NaMgAs (P4/nmm): theory against experiment

### Lattice constant a
| source | value | notes |
|---|---|---|
| r²SCAN | 4.395 Å | calculated |
| PBEsol | 4.376 Å | calculated |
| PBE | 4.419 Å | calculated |
| expt. | 4.417 Å | diffraction |
| expt. | 4.422 Å | - |

### Lattice constant c
| source | value | notes |
|---|---|---|
| PBE | 7.175 Å | calculated |
| r²SCAN | 7.107 Å | calculated |
| PBEsol | 7.127 Å | calculated |
| expt. | 7.13 Å | diffraction |

### Volume
| source | value | notes |
|---|---|---|
| HSE06 | 22.86 Å³/atom | calculated |
| CAM-B3LYP | 22.35 Å³/atom | calculated |
| PBEsol+D3(BJ)-ATM | 21.63 Å³/atom | calculated |
| SevenNet-0+D3(BJ) (machine-learned potential) | 21.86 Å³/atom | calculated |
| PET-OMAD-S+D3(BJ) (machine-learned potential) | 21.44 Å³/atom | calculated |
| revPBE | 24.11 Å³/atom | calculated |
| LDA | 21.8 Å³/atom | calculated |
| r²SCAN | 22.88 Å³/atom | calculated |
| PBEsol | 22.75 Å³/atom | calculated |
| rev-vdW-DF2 | 22.95 Å³/atom | calculated |
| PBE | 23.39 Å³/atom | calculated |
| optB86b-vdW | 22.86 Å³/atom | calculated |
| LAK | 22.74 Å³/atom | calculated |
| HSEsol | 22.55 Å³/atom | calculated |
| expt. | 23.26 Å³/atom | diffraction |
| expt. | 23.18 Å³/atom | diffraction |